Calculated properties

| Compound | Symmetry | System | Theory | Remark | Result | measured |
|---|---|---|---|---|---|---|
| Ta3WS6Te2 | P1 | - | r²SCAN+D3(BJ) | - | DOS within ~0.4 eV of EF 0.483 states/eV per atom | - |
| LiNbO3-type ZnGeO3 | R3c | substitutional Rh on the Ge site, 1 in 8 | r²SCAN+D3(BJ)-ATM | - | substitution energy E_sub 3.3 eV | - |
| wolframite-type ScNbO4 | - | - | LAK | - | theoretical widest band gap in the vicinity of the Fermi level 4.179 eV; theoretical ε(lowest unoccupied) − ε(highest occupied) 4.179 eV | optical gap 4.8 eV (from a fit with excitons, not a Tauc plot, at room temperature, by diffuse reflectance, on a powder) |
| ZrAu3(100) surface | Pmmn | 12.0 Å film | HISS+SOC | - | DOS within ~0.2 eV of EF 0.436 states/eV per atom | - |
| IrAlF6(10-10) surface | R-3 | 7.1 Å film | r2SCAN | - | conduction band minimum below the vacuum level 6.5 eV | - |
| In3AlAs3Sb | Pmm2 | neutral Al on the Sb site, 32-atom cell, from the pure elements | optB88-vdW | doubtful: it includes the strain energy of another functional's geometry | formation enthalpy 1.9 eV | - |
| Ga2SSeTe | Cm | substitutional Cl on the S site, 1 in 6 | LDA | doubtful: it includes the strain energy of another functional's geometry | substitution energy E_sub 0.7 eV | - |
| Ru2Pt3 | R-3m | - | MACE-MPA-0 (machine-learned potential) | - | softest optical mode frequency at q = 0 (negative if unstable) 50.09 cm^-1 | - |